defect chalcopyrite MnGa2Se4 by HSE06 => average volume per atom 26 Å³/atom [observed: volume 24.76 Å³/atom (diffraction)]